When V2Cr3Si in P3m1 is calculated with r²SCAN, the energy of formation is -0.18 eV/atom.
When YRuGaSb3 in P4/nmm (non-spin-polarized) is calculated with r2SCAN+rVV10, the density is 7.41 g/cm³, the cohesive energy is 4.28 eV/atom and the states at Fermi level is 0.465 per eV per atom.
We ran r2SCAN+rVV10 on the (120) surface of ZnGeSb2 in Pna21 and found that its surface energy is 0.61 J/m2.
When Ti7CrC8 in Fm-3m is calculated with r²SCAN, the density is 5.03 g/cm³, the energy above competing phases is 32 meV/atom, the cohesive energy is 6.90 eV/atom and the states at Fermi level is 0.34 per eV per atom.
When Fe3Cu2ZnAl4 in Pmmm is calculated with r²SCAN, the largest atomic moment is 2.28 μB, the magnetisation is 0.00 T, the size of the spin polarisation at Fermi level is 0.00 % and the lead of parallel spins over the best other order is -19 meV per magnetic atom.
We ran r²SCAN on MgSi5 in P2_1/m and found that its density is 2.29 g/cm³, its energy above competing phases is 68 meV/atom, its cohesive energy is 4.16 eV/atom and its states at Fermi level is 0.07 per eV per atom.
When Cu2Zn2O3 in C2 is calculated with r²SCAN, the density is 6.08 g/cm³, the energy above competing phases is 46 meV/atom, the cohesive energy is 3.86 eV/atom and the states at Fermi level is 0.02 per eV per atom.
We ran r²SCAN on a (112)-oriented ScPtAl surface in I4mm and found that its surface energy is 1.29 J/m2.
When GdAc5O8 in P3m1 is calculated with r²SCAN, the largest atomic moment is 6.89 μB, the magnetisation is 0.00 T and the lead of parallel spins over the best other order is -31 meV per magnetic atom.
When V14Mn11C10 in I4/m is calculated with r²SCAN, the volume is 11.0 Å³/atom.
When InGaSe3 in Cc is calculated with r2SCAN+rVV10, the density is 5.29 g/cm³ and the cohesive energy is 3.45 eV/atom.
When the (112) surface of AgCu2AsS4 in I-42m is calculated with r²SCAN (remark: may be polar), the surface energy is 0.38 J/m2.
We ran HSE06 fit to orders on Fe4Mo3O15 in R3 (transition: Néel) and found that its Curie-Weiss temperature by the fit to orders in HSE06 is -805 K.
We ran HSE on ThNI in R-3m and found that its calculated least direct gap is 2.87 eV.
When Ti2Co3CuGa2 in P4_2/mcm is calculated with GGA-PBEsol, the density is 8.08 g/cm³, the energy above competing phases is 20 meV/atom and the states at Fermi level is 0.52 per eV per atom.
When SrCdI4 in Cmcm is calculated with r2SCAN+rVV10, the density is 4.50 g/cm³, the energy above competing phases is 58 meV/atom and the cohesive energy is 2.78 eV/atom.
When 1T-GeS2 in P-3m1 is calculated with HSE, the calculated least direct gap is 2.00 eV and the calculated band gap with spin-orbit coupling is 1.36 eV. When GeS2 (phase not stated) is measured, the band gap is 3.4 eV.
When SrH2 in P4/nmm is calculated with r²SCAN, the energy of formation is -0.63 eV/atom. In experiments on SrH2 (Pnma), the formation enthalpy is -180.3 kJ/mol (298 K, standard enthalpy quoted from the National Bureau of Standards tables).
We ran LDA on D03 Fe3Ga in Fm-3m (compare: structure) and found that its calculated band gap in LDA is 0.00 eV.
When CrNi2Ir in I4/mmm is calculated with r²SCAN, the volume is 12.0 Å³/atom.
When MgOs2O6 in P4_2/mnm is calculated with r²SCAN, the volume is 10.8 Å³/atom.
We ran r²SCAN on Ag5Au3Si2 in Imma and found that its density is 10.96 g/cm³, its energy above competing phases is 26 meV/atom, its cohesive energy is 3.42 eV/atom and its states at Fermi level is 0.23 per eV per atom.
When YRhWO6 in Pna2_1 is calculated with r²SCAN, the volume is 11.7 Å³/atom.
When MgB2O4 in C222 is calculated with r²SCAN, the energy of formation is -2.51 eV/atom.